Benchmark for Ba2YInTe5 (Cmc21)

Volume: expt.: 35.49 Å³/atom (153 K, diffraction) | calculated: HSE06 36.93 Å³/atom; PBEsol 34.92 Å³/atom; rev-vdW-DF2 35.96 Å³/atom; r²SCAN+D3 36.29 Å³/atom; r2SCAN 37.19 Å³/atom; PET-OMAD-S (machine-learned potential) 35.07 Å³/atom; rVV10 37.37 Å³/atom; PBE0 36.91 Å³/atom; HSE06+D3 34.18 Å³/atom; LDA 33.74 Å³/atom; r²SCAN+D4 36.61 Å³/atom; MS2 36.38 Å³/atom; PBE 37.32 Å³/atom; revTPSS 36.24 Å³/atom
Band gap: expt.: 1.36 eV (powder, diffuse reflectance) | calculated: DD-r²SCANH with spin-orbit coupling, on the r²SCAN+rVV10 structure 1.43 eV; DD-RSH-CAM with spin-orbit coupling, on the r²SCAN+rVV10 structure 1.41 eV; r²SCANh, on the r²SCAN+rVV10 structure 1.53 eV; LDA 0.59 eV; HSE06+D3 1.39 eV; PBE0 2.10 eV; B3LYP, on the r²SCAN+rVV10 structure 1.73 eV; revTPSS 0.78 eV; PBE 0.73 eV; PBEsol 0.62 eV; vdW-DF3-opt2 0.58 eV; HISS, on the r²SCAN+rVV10 structure 1.66 eV; revPBE+D3 0.71 eV; r2SCAN 1.12 eV